compound & space group & case & method & remark & result & expt. \\
\hline
WSi2C3 & No. 156 & - & LDA & - & density of states within about 0.2 eV of the Fermi level 0.258 states/eV per atom & - \\
TiNbGe & No. 139 & - & optB88-vdW & - & volume 17.3 Å³/atom & - \\
Mg4GeSe2S3 & No. 8 & - & PET-OMAD-S (machine-learned potential) & - & shear modulus (Hill average) 44.82 GPa; Young's modulus (Hill average) 110.3 GPa; highest zone-centre vibration of the computed cell 281.1 cm⁻¹; energy of mixing from Mg4GeS5 and Mg4GeSe5 in the I4 structure 7.623 meV/atom; Poisson's ratio (Hill average) 0.231; longitudinal speed of sound in a polycrystal 5.864 km/s & - \\
MgCuO2 & No. 123 & - & PBEsol+D4 & - & lowest optical phonon at the zone centre (negative if imaginary) -213.6 cm⁻¹ & - \\
Cu3S2 & No. 155 & on the lattice of Pd3S2 & HISS & - & calculated band gap 0.00 eV & - \\
SrPbFeTaO6 & F-43m & - & r2SCAN & not the ground state & calculated band gap 1.16 eV & - \\
Cd2Zn3Te5 & I-4m2 & +2.4% shear strain between [100] and [001] & MACE-MPA-0 (machine-learned potential) & - & lowest optical phonon at the zone centre (negative if imaginary) 30.32 cm⁻¹ & - \\
BaRhCu2 & No. 166 & - & r2SCAN & - & density of states within about 0.2 eV of the Fermi level 0.479 states/eV per atom; mean Fermi velocity 5.137 10⁵ m/s; Drude plasma energy (mean over directions) 4.109 eV; Drude plasma energy (in the basal plane) 4.721 eV; Drude plasma energy (along c) 2.468 eV; resistivity times mean free path, ρλ (mean over directions) 16.19 10⁻¹⁶ Ω m² & - \\
Sr2Pb4Sb3As & No. 8 & - & vdW-DF3-opt1 & - & calculated smallest direct gap 0.225 eV & - \\
Cs2AgRhCl6 & No. 164 & -1% biaxial strain in the (10-10) plane & PBEsol & - & lowest optical phonon at the zone centre (negative if imaginary) 40.92 cm⁻¹; mean electronic relative permittivity 3.488; long-wavelength refractive index (mean over directions) 1.867 & - \\
VFeB2 & No. 38 & at 10 GPa & PBEsol & - & volume 8.1 Å³/atom & - \\
TaWTi2C4 & No. 25 & - & r2SCAN-L & - & energy of formation -0.22 eV/atom & - \\
HfPd6Zn & No. 123 & +1.5% biaxial strain in the (001) plane, other dimensions held & WC & - & density of states within about 0.2 eV of the Fermi level 0.843 states/eV per atom & - \\
RbAlCl6 & P1 & - & r2SCAN & - & highest zone-centre vibration of the computed cell 497.0 cm⁻¹ & - \\
NiZnF4 & I-4 & - & PBEsol & - & volume 17.3 Å³/atom & - \\
Ag2HgCl2Br2 & No. 5 & +3.38% shear strain between [001] and [010] & DD-PBE0 & - & calculated smallest direct gap 3.302 eV & - \\
ZrNbRu & No. 107 & on the lattice of TaNbRu & r2SCAN & - & density of states within about 0.2 eV of the Fermi level 0.413 states/eV per atom; mean Fermi velocity 6.260 10⁵ m/s & - \\
CuAlCOCl4 & No. 2 & -1% uniaxial strain along [100] & LDA & - & volume 21.0 Å³/atom & unstrained CuAlCOCl4 (P-1): volume 24.41 Å³/atom (298 K, diffraction) \\
Heusler TiNi2Ga & Fm-3m & - & LDA & without LO-TO splitting & top optical phonon 261 cm-1 & - \\
Rb2TlKH4 & No. 65 & on the lattice of CsRb2KH4 & BEEF-vdW & - & calculated band gap 1.92 eV & - \\
CsLiSnCl6 & No. 149 & - & r2SCAN+D3(BJ) & doubtful & hole mass (harmonic mean over directions) 4.629 m_e & - \\
Pb2Ge3C & Cm & at 6 GPa & MACE-MPA-0 (machine-learned potential) & - & volume 22.3 Å³/atom & - \\
Bi3InSe3Te3 & R3m & - & rVV10 & - & lowest optical phonon at the zone centre (negative if imaginary) 18.39 cm⁻¹ & - \\
Sc3Pd2Ga3Si & No. 189 & - & PET-OMAD-S (machine-learned potential) & without LO-TO splitting & top optical phonon 287 cm-1 & - \\